Mg₂AsN₃ in #9 was studied in DFT-HSE06, where its computed least direct gap equals 3.88 eV, its computed band gap with spin-orbit coupling equals 3.85 eV, its density equals 3.83 g/cm³ and its energy above competing phases equals 58 meV/atom.

Within the study of a defect (r2SCAN, against HSE06's band edges, with one trapped carrier's self-interaction removed), the point defect Li(Zn) in Cs₈Zn₁₁GeS₁₆ in #1 is found to have a dopant's formation energy in mid-gap of -0.23 eV.

Within r2SCAN+rVV10, SrSn₂O₃ in #54 is found to have a volume of 22.4 Å³/atom.

Within DFT-r2SCAN, ScZr₁₁N₁₆ in #6 is found to have a bulk modulus of 204 GPa.

MgMo5Zn4Al10 in I4/m was studied in DFT-r2SCAN, where its formation energy equals -0.28 eV/atom.

The (001) face of CoNi₃Pt₂ in #10 (slab: large) was studied in RPBE, where its adsorption energy of O by RPBE equals 1.20 eV.

The (011) face of NdCuO₃ in #62 was studied in r2SCAN+U, where its surface energy equals 1.36 J/m2.

CuTe in #160 was studied in r2SCAN+rVV10, where its volume equals 23.8 Å³/atom. Experiment gives CuTe (Pmmn) a volume of 21.37 Å³/atom (diffraction).

La₃₂BTe₂₃ in #82 was studied in r2SCAN+rVV10, where its shear modulus equals 31 GPa and its Young's modulus equals 81 GPa.

Within DFT-r2SCAN, the (001) face of Fe₁₄CoAl in #65 is found to have an adsorption energy of whole NH3 in r2SCAN of -0.63 eV.

Within r2SCAN+rVV10, KLa₃PdPtTe₃ in #164 is found to have a net magnetic moment of 0.00 μB/atom.

Within DFT-r2SCAN, Ba₂OsO₆ in #87 (NM calculation) is found to have a density of 6.63 g/cm³ and a cohesive energy of 5.33 eV/atom.